Simulation summary

Crystal; Space group; System; Functional; Remark; Atomic volume [Å³ per atom]; experiment
CsYS2O8; P-3m1; -; PBEsol; -; 18.4; -
Na6B2AsP3; R3; -; r2SCAN; -; 23.0; -
PbZnTe2; P-4m2; -; MACE-MPA-0 (machine-learned potential); -; 38.1; -
Cd2Pt4YCa3; C2, no. 5; -; r2SCAN; -; 22.1; -
IrW2Ti; P4_2/mmc, no. 131; -; r2SCAN; -; 15.5; -
ordered Cs0.5Rb0.25K0.25F; P2/m, no. 10; -; r2SCAN; -; 23.7; -
Mo5Sc; C2/m, no. 12; -; HSE06; -; 16.1; -
Nb2TiYGe2; P4mm, no. 99; -; HSE06; -; 19.0; -
Ra2ZnSO6; Fm-3m; -; r2SCAN; -; 12.8; -
AuLa2LiO2Se2; P-4m2, no. 115; ε_biax = +0.8% in the (001) plane; LDA; -; 18.2; -
Mg3CdO4; P-43m; -; PBEsol; -; 12.9; -
In2ScKI5Cl; P1, no. 1; -; PET-MAD-S 1.6 (machine-learned potential); -; 42.2; -
Al3Rh; P6_3/mmc, no. 194; -; PBEsol; -; 15.1; -
Fe3GaSi2; P6/mmm; -; BEEF-vdW; -; 13.6; -
In5As2Sb3; R-3m; -; MACE-MPA-0 (machine-learned potential); -; 26.5; -
NbTeSe4; C2/c; -; rVV10; -; 26.0; -
Ti2HfGeC4; P3m1, no. 156; -; LDA; -; 13.0; -
W; Ibam; -; EAM (force field); doubtful: it relaxed to a cell whose proportions differ from the given one's by over 8%; 17.1; W (Im-3m): volume = 15.85 Å³/atom (298 K, diffraction)
Ga2CuRu; P4/mmm, no. 123; -; PET-OMAD-S (machine-learned potential); -; 13.2; -
BiYO2I2; P4mm, no. 99; ε_biax = +3% in the (001) plane; MACE-MPA-0+D3(BJ) (machine-learned potential); -; 24.8; -
ordered LiIn0.5Al0.5SeS; C2, no. 5; -; PBEsol; -; 22.3; -
Ag2PtNiO4; P2/m, no. 10; uniaxial strain ε = +1.5% along [010]; r2SCAN; -; 12.9; -
corundum-type V2O3; R-3c; -2.4% biaxial strain in the (10-10) plane; HSEsol; -; 9.6; unstrained V2O3 (R-3c): volume = 9.88 Å³/atom (diffraction)
Bi2HgInSb2; Pm, no. 6; -; PBEsol; -; 29.4; -